{"formula": "tetragonal Ba2ZrTiO6", "sg": "#123", "case": "under an applied pressure of 6 GPa", "xc": "PET-OMat-S (machine-learned potential)", "V/N [Å³/atom]": 14}
{"formula": "hexagonal Zr3O", "sg": "#182", "case": "uniaxially strained by -1% along [11-20]", "xc": "MACE-MPA-0 (machine-learned potential)", "V/N [Å³/atom]": 18, "experiment": "unstrained Zr3O (R-3c): volume = 17.83 Å³/atom (diffraction)"}